Measurements on CuInSnS4 (alloy, Fd-3m) find a band gap of 1.58 eV (80 K, photoluminescence).
Q: What does DD-r²SCANH give for CuInSnS4 [Imma]?
A: The calculated widest band gap in the vicinity of the Fermi level is 1.228 eV and the calculated energy gap between occupied and unoccupied states is 1.228 eV.

Task: estimate the LDA (VWN) result for orthorhombic CoMn(100) surface [No. 51] (7.8 Å thin film).
Answer: density of states within about 0.2 eV of the Fermi energy 1.448 states/eV per atom

Q: What does r2SCAN give for orthorhombic LaAsS(010) surface [No. 62] (9.8 Å thin film)?
A: The mean nearest-neighbor separation is 2.776 Å, the film thickness t from the outermost nuclear positions is 8.017 Å and the minimum distance between any two atoms is 2.658 Å.

Q: What does PBEsol give for orthorhombic InCa2(010) surface [No. 62] (8.0 Å thin film)?
A: The surface energy σ is 0.74 J m⁻².

Q: What does PBEsol give for Mn substituting for Zn (site 2 of 3) in Cd3Zn3Se2Te4 [P3m1] (1 in 9)?
A: The substitutional energy is 0.94 eV.

Task: estimate the LDA result for a neutral Ta vacancy in Hf2TaGe2 [P4/mbm] (30-atom cell).
Answer: density of states within about 0.4 eV of the Fermi energy 0.490 states/eV per atom

Task: estimate the PBEsol result for rhombohedral Ti2ScLaO6 [No. 146].
Answer: net spin moment 0.20 μ_B/atom

Q: What does HSE06 give for a neutral calcium antisite on the barium site (site 1 of 2) in trigonal Fe2CaBa3O9 [No. 164] (supercell of 30 atoms)?
A: The calculated widest band gap in the vicinity of the Fermi level is 1.897 eV, the calculated energy gap between occupied and unoccupied states is 1.897 eV, the M_tot per cell is 0.000 μB and the largest local spin magnetic moment μ_spin is 2.763 μB.